We ran DFT-LDA on MgPbS2 (No. 156) and found that its calculated Eg^dir is 1.478 eV.
We ran PBE0@PBE on HfMgO3 (No. 64) and found that its calculated Eg^dir is 5.920 eV.
We ran HSE06@PBE on BaPt2Te3 (P41212) and found that its calculated Eg^dir is 1.406 eV.
When ordered Cd0.5Zn0.5P2 (No. 22) (fixed CdZnAs4 cell) is calculated with hybrid DFT (HSE06), the calculated Eg^dir is 1.669 eV.
We ran DFT (PBEsol) on ordered GaP0.4As0.6 (No. 160) (ε_[11-20] = +1.5%, uniaxial) and found that its calculated Eg^dir is 0.722 eV. Measurements on unstrained GaP0.4As0.6 (alloy, F-43m) find a band gap of 1.91 eV (300 K).
When C2SiTi (No. 156) is calculated with r²SCANh, the calculated Eg^dir is 2.241 eV.
We ran WC on ordered Hf0.5Ti0.5O2 (No. 47) and found that its calculated Eg^dir is 1.953 eV.
When InN3ScY (No. 156) (applied [11-20]–[1-100] shear of +3%) is calculated with vdW-DF2, the calculated Eg^dir is 1.789 eV.
When CsCuI3 (No. 20) is calculated with rSCAN, the calculated Eg^dir is 0.367 eV.
We ran DFT-LDA on S4Se2Sn2Ti (No. 156) (applied [1-100]–[0001] shear of +4.5%) (remark: doubtful: the gap is so narrow that the bands may be crossed or inverted) and found that its calculated Eg^dir is 0.198 eV.
We ran HSE06@PBE on HfZr2SnS8 (I-4) (at 4 GPa) and found that its calculated Eg^dir is 2.208 eV.
When ordered Si0.5Ge0.5 (No. 6) (ε_[010] = -0.8%, uniaxial) is calculated with HSE06@PBE, the calculated Eg^dir is 0.867 eV.
When ordered AlP0.75Sb0.25 (No. 8) (applied [010]–[001] shear of +3.6%) is calculated with HSE06@PBE, the calculated Eg^dir is 1.369 eV.
We ran hybrid DFT (HSE06) on a nanosheet of ordered SnS1.5Se0.5 and found that its calculated Eg^dir is 1.978 eV.
We ran DFT (r2SCAN) on AlBN2 (No. 160) and found that its calculated Eg^dir is 4.552 eV.
When ordered Sn0.25Si0.75O2 (No. 143) (-1.5% biaxial strain parallel to (0001)) is calculated with HSE06@PBE, the calculated Eg^dir is 5.386 eV.
When C5Hf2Si3 (No. 160) is calculated with DFT (PBEsol), the calculated Eg^dir is 1.199 eV.
We ran HSE06@PBE on hexagonal BN (pressure: 0.5 GPa) and found that its calculated Eg^dir is 4.743 eV. Experimentally, BN (hexagonal (layered), P63/mmc) has a smallest direct gap of 6.42 eV (film, 300 K, photocurrent excitation spectroscopy).
When N8Si5Zr (No. 6) (fixed GeSi5N8 cell) is calculated with vdW-DF-C09, the calculated Eg^dir is 2.986 eV.
We ran HSEsol on ordered Sn0.5Si0.5HfO4 (No. 35) (fixed SnGe2SiO8 cell) and found that its calculated Eg^dir is 5.360 eV.
When NaZnAs (P4/nmm) is calculated with DFT (r2SCAN), the calculated Eg^dir is 0.919 eV.
When ilmenite-type LiO3Ta (applied [11-20]–[0001] shear of +3.6%) is calculated with HSE06@PBE, the calculated Eg^dir is 6.316 eV. As measured, unstrained LiO3Ta (R3c) has a smallest direct gap of 4.9 eV (298 K).
When HfO2 (P-3m1) is calculated with DFT (PBE), the calculated Eg^dir is 4.903 eV. Measurements on HfO2 (monoclinic, P21/c) find a smallest direct gap of 5.61 eV (powder, 300 K, diffuse reflectance).
When orthorhombic H2Sr is calculated with GLLB-SC, the calculated Eg^dir is 6.873 eV.
When MnPS3 (No. 12) is calculated with mBJ, the calculated Eg^dir is 1.980 eV. Experimentally, MnPS3 (C2/m) has a band gap of 3.0 eV (monoclinic).
We ran WC on N2O3Zr3 (No. 36) and found that its calculated Eg^dir is 2.788 eV.
When antifluorite Na2S (No. 225) (+1.6% equibiaxial strain in (001), other strain components zero) is calculated with GW (G0W0@PBE), the calculated Eg^dir is 4.030 eV.
We ran PW91 on LuNbO4 (No. 115) (pressure: 8 GPa) and found that its calculated Eg^dir is 1.920 eV.
We ran GW (G0W0@PBE) on ZnO (F-43m) and found that its calculated Eg^dir is 1.572 eV. Experiment gives ZnO (F-43m) a band gap of 3.27 eV (zinc blende).
When HgZn3S3Se (P3m1) is calculated with hybrid DFT (HSE06), the calculated Eg^dir is 1.975 eV.
We ran MS2 on BInP2 (No. 160) and found that its calculated Eg^dir is 0.608 eV.
When ordered BaZr0.5Ti0.5O3 (No. 107) (fixed Pb2ZrTiO6 cell) is calculated with mBJ, the calculated Eg^dir is 3.417 eV.